BaNpTcO6 (P312); DFT-r2SCAN; sizes of spin moments (with spin-orbit coupling, Np): 1.16 μB; sizes of spin moments (with spin-orbit coupling, Tc): 1.58 μB
Tl2CrF5 (P4/mmm, No. 123); r2SCAN+U; distance to the next valence band of its spin: 0.34 eV
Y3AuO6 (P-1, No. 2); DFT-r2SCAN; shear modulus: 69.2 GPa; Young's modulus: 181 GPa; Poisson ratio: 0.30; density: 6.86 g/cm³; hydrostatic bulk modulus: 150 GPa; universal anisotropy index: 0.58
LaPd2Ga5 (Immm, No. 71); DFT-r2SCAN; electrons per atom (filled shells, La 5d): 2.0; band centre from the Fermi level (filled shells, La 5d): -2.64 eV; electrons per atom (filled shells, La 4f): 0.2; band centre from the Fermi level (filled shells, La 4f): -1.57 eV; electrons per atom (filled shells, Pd 4d): 9.2; band centre from the Fermi level (filled shells, Pd 4d): -4.03 eV
ZnHf3N2 (P63/mmc, No. 194); DFT-r2SCAN; formation energy: -1.29 eV per atom
CeRuSi (P4/nmm); DFT-r2SCAN; interband ε2 (3 eV): 13; interband ε2 (5 eV): 9.1
Ti12Sn3Bi (Pmmm, No. 47); DFT-r2SCAN; electrons per atom (filled shells, Bi 6s): 1.6; band centre from the Fermi level (filled shells, Bi 6s): -12.22 eV; electrons per atom (filled shells, Bi 6p): 3.8; band centre from the Fermi level (filled shells, Bi 6p): -4.02 eV
RaGdCuSe3 (Cmcm, No. 63); r2SCAN+rVV10; electron effective mass: 0.58 electron masses
Rb3KU2Te6 (C2/m, No. 12); r2SCAN+rVV10; electron effective mass: 9.00 electron masses
CoRuP (P4/nmm, No. 129); DFT-r2SCAN; mean Bader charge (Co): 0.19 e; mean Bader charge (Ru): 0.19 e; mean Bader charge (P): -0.38 e
YHgTc2O8 (P-3m1, No. 164); r2SCAN+rVV10; electrons per atom (filled shells, O 2p): 4.7; band centre from the Fermi level (filled shells, O 2p): -5.30 eV
NiAu2(NH3)2(CN)4 (C2/c, No. 15); r2SCAN+rVV10; shear modulus: 12.6 GPa; Young's modulus: 32.7 GPa; Poisson ratio: 0.30; density: 3.89 g/cm³; hydrostatic bulk modulus: 16.5 GPa; universal anisotropy index: 7.5
RbNF6 (R-3); r2SCAN shifted to the HSE06 gap; onset of direct absorption at 1 per μm: 4.90 eV; calculated onset above band gap: 0.28 eV; onset of direct absorption at 10 per μm: 5.62 eV; direct absorption at 589 nm: 0.00 per μm; efficiency of an ideal solar cell 0.5 μm thick by direct absorption: 0.0 %
barium nickel vanadate (R-3, No. 148); r2SCAN+U; largest spin moment within a sphere: 1.68 μB; vs expt.: ordered moment = 1.55 μB (for Ni, 8 K, neutron powder diffraction)
Ba4PdCu (P2/m); r2SCAN+rVV10; resistivity times mean free path along worst axis: 35.6 ×10⁻¹⁶ Ω m²; spin polarisation of current: 22 %
NaAgCaBr4 (Imma, No. 74); DFT-r2SCAN; r2SCAN gap without the coupling: 3.53 eV
NiMn2Te4 (C2/m, No. 12); DFT-r2SCAN; states at the Fermi level per eV per atom of its element (Ni 3d): 0.36; states at the Fermi level per eV per atom of its element (Mn 3d): 0.16; states at the Fermi level per eV per atom of its element (Te 5s): 0.011; states at the Fermi level per eV per atom of its element (Te 5p): 0.40
C18H14N2 (P21); r2SCAN+rVV10; electrons per atom (filled shells, C 2p): 2.8; band centre from the valence band top (filled shells, C 2p): -5.39 eV; electrons per atom (filled shells, H 1s): 0.7; band centre from the valence band top (filled shells, H 1s): -6.47 eV; electrons per atom (filled shells, N 2p): 3.5; band centre from the valence band top (filled shells, N 2p): -5.15 eV
PrZnSbO (P4/nmm, No. 129); DFT-r2SCAN; bulk modulus: 68 GPa
Y2CoMnO6 (P21/c, No. 14); r2SCAN+U; other spins edge below the valence band top: 0.02 eV; other spins edge above the conduction band bottom: 0.88 eV
HfCu9In2 (R-3m); DFT-r2SCAN; nearest neighbours (Cu–Cu): 2.43 Å; nearest neighbours (Cu–In): 2.80 Å; nearest neighbours (Hf–Cu): 2.83 Å
BiSc2TaO8 (Cmmm, No. 65); DFT-r2SCAN; electrons per atom (filled shells, Bi 6s): 1.0; band centre from the valence band top (filled shells, Bi 6s): -9.08 eV; electrons per atom (filled shells, Bi 6p): 1.0; band centre from the valence band top (filled shells, Bi 6p): -4.48 eV; electrons per atom (filled shells, Sc 3d): 1.1; band centre from the valence band top (filled shells, Sc 3d): -2.79 eV
BaLa3Cr3TiO12 (Pmmm, No. 47); DFT-r2SCAN; Neel temperature: 243 K; mean field temperature: 420 K; Curie Weiss temperature: -468 K; magnon bandwidth: 87 meV; fastest magnon speed: 29 km/s; slowest magnon speed: 15 km/s
Ba2PtGe (P21/m); DFT-r2SCAN; states at the Fermi level per eV per atom of its element (Ba 5d): 0.24; states at the Fermi level per eV per atom of its element (Pt 5d): 0.072; states at the Fermi level per eV per atom of its element (Ge 4s): 0.013; states at the Fermi level per eV per atom of its element (Ge 4p): 0.17
Th5Sn3 (P63/mcm); DFT-r2SCAN; nearest neighbours (Th–Sn): 3.21 Å; nearest neighbours (Th–Th): 3.24 Å
LaGaGe (Cc, No. 9); DFT-r2SCAN; reflectance (450 nm): 46 %; reflectance (550 nm): 44 %; reflectance (633 nm): 49 %; reflectance (650 nm): 50 %
Co6Ge2C (P4/mmm, No. 123); DFT-r2SCAN; plasma frequency: 3.42 eV; rms Fermi velocity: 3.35 ×10⁵ m/s; resistivity times mean free path: 15.3 ×10⁻¹⁶ Ω m²; lowest plasma frequency: 3.31 eV; highest plasma frequency: 3.62 eV; resistivity times mean free path along best axis: 13.5 ×10⁻¹⁶ Ω m²
PaAt4 (C2/m, No. 12); r2SCAN+rVV10; nearest neighbours (Pa–At): 3.02 Å
Mg2Ni(SeO3)2Cl2 (C2/m, No. 12); r2SCAN+U; magnetic moment: 0.00 μB per atom
CaAsP (Cc, No. 9); DFT-r2SCAN; shear modulus: 33.7 GPa; Young's modulus: 81.0 GPa; Poisson ratio: 0.20; density: 3.53 g/cm³; hydrostatic bulk modulus: 42.0 GPa; universal anisotropy index: 0.47
K5AgSb2 (R-3m, No. 166); r2SCAN+rVV10; energy above hull: 0.0 meV/atom; cohesive energy: 2.19 eV/atom; density: 3.12 g/cm³; formation energy with spin-orbit coupling: -0.515 eV/atom
Ti2PtCu (I4/mmm); DFT-r2SCAN; electrons per atom (filled shells, Ti 3d): 2.9; band centre from the Fermi level (filled shells, Ti 3d): -1.91 eV; electrons per atom (filled shells, Pt 5d): 8.9; band centre from the Fermi level (filled shells, Pt 5d): -4.19 eV; electrons per atom (filled shells, Cu 3d): 9.6; band centre from the Fermi level (filled shells, Cu 3d): -3.39 eV